[PET-OMat-S (machine-learned potential)] NiPtCo2Fe4 (Amm2, #38): formation enthalpy = -0.04 eV/atom
[optB88-vdW] Ti4S5Se3 (P3m1, #156) (remark: doubtful: it includes the strain energy of another functional's geometry): formation enthalpy = -1.26 eV/atom
[SevenNet-l3i5 (machine-learned potential)] zirconium diselenide (Fm-3m, #225): formation enthalpy = -1.08 eV/atom
[PBE] Ta2GeSi3 (C2) (remark: doubtful: it includes the strain energy of another functional's geometry): formation enthalpy = -0.35 eV/atom
[r2SCAN+rVV10] MoWSn2S8 (Pmm2, #25) (remark: doubtful: it includes the strain energy of another functional's geometry): formation enthalpy = -0.44 eV/atom
[PBE+U] K4MnNi3F12 (R-3m): formation enthalpy = -2.74 eV/atom
[LDA] TiSi2O6 (C222, #21): formation enthalpy = -3.07 eV/atom
[PBEsol] Al2Ga2SbPAs2 (Ama2, #40): formation enthalpy = -0.30 eV/atom
[TPSS] 2H-VSe2 (P63/mmc) (remark: doubtful: it includes the strain energy of another functional's geometry): formation enthalpy = -0.72 eV/atom
[PW91] AlIn4Sb5 (I-4, #82): formation enthalpy = -0.15 eV/atom
[SCAN] HfTaTe4 (P2/m, #10) (remark: doubtful: it includes the strain energy of another functional's geometry): formation enthalpy = -0.53 eV/atom
[PBE+D3(BJ)] Al2GaN2As (Cm, #8) (remark: doubtful: it includes the strain energy of another functional's geometry): formation enthalpy = -0.61 eV/atom
[PET-MAD-S 1.6 (machine-learned potential)] NiAs-type SnPt (P6_3/mmc, #194): formation enthalpy = -0.61 eV/atom; vs expt.: formation enthalpy -0.607 eV per atom (give or take 0.022, at 298 K, by direct calorimetry)
[PBE+D3(BJ)] ZrSn2S3Se3 (P3m1): formation enthalpy = -0.80 eV/atom
[MACE-MPA-0 (machine-learned potential)] Zn2NiSc (Fm-3m, #225): formation enthalpy = -0.31 eV/atom
[PBEsol] GaSrSb (R3, #146): formation enthalpy = -0.49 eV/atom
[PBEsol] PtFe5Mn2 (Amm2, #38): formation enthalpy = 0.07 eV/atom
[PBEsol] Zn2VGe2 (Imm2) (remark: doubtful: the run may have ended in a false, metastable or unconverged electronic or spin state): formation enthalpy = 0.12 eV/atom
[PET-OMat-S (machine-learned potential)] Nb2InAsS4 (P-3m1, #164): formation enthalpy = -0.76 eV/atom
[PBEsol] Nb2ScNaO6 (P4/mmm, #123) (remark: doubtful: it includes the strain energy of another functional's geometry): formation enthalpy = -2.51 eV/atom
[PBE] Zr2HfSiO8 (C222, #21) (remark: doubtful: it includes the strain energy of another functional's geometry): formation enthalpy = -3.17 eV/atom
[MACE-MPA-0 (machine-learned potential)] HfCr2Ta3N6 (Pmm2): formation enthalpy = -0.94 eV/atom
[r²SCAN] Hf2SrSnO6 (Amm2, #38): formation enthalpy = -3.23 eV/atom
[PET-OMat-S (machine-learned potential)] C14 TaCo2 (P63/mmc): formation enthalpy = -0.22 eV/atom
[optB88-vdW] WReSe4 (P-6m2): formation enthalpy = -0.29 eV/atom
[PBE] SnAl2 (P-3m1): formation enthalpy = 0.18 eV/atom
[PW91] NiTa3C4 (Immm, #71) (remark: doubtful: it includes the strain energy of another functional's geometry): formation enthalpy = -0.15 eV/atom
[PBE] ZrHfSr2O6 (P4/mmm, #123) (remark: doubtful: it includes the strain energy of another functional's geometry): formation enthalpy = -3.34 eV/atom
[PBEsol+D3(BJ)] PbGe7 (Pmm2, #25): formation enthalpy = 0.13 eV/atom
[SevenNet-l3i5+D3(BJ) (machine-learned potential)] cubic rubidium hexabromostannate: formation enthalpy = -1.47 eV/atom
[PBE] yttrium borate (R-3c, #167): formation enthalpy = -2.24 eV/atom
[PBEsol] Zr2HfGeO8 (C222, #21): formation enthalpy = -3.06 eV/atom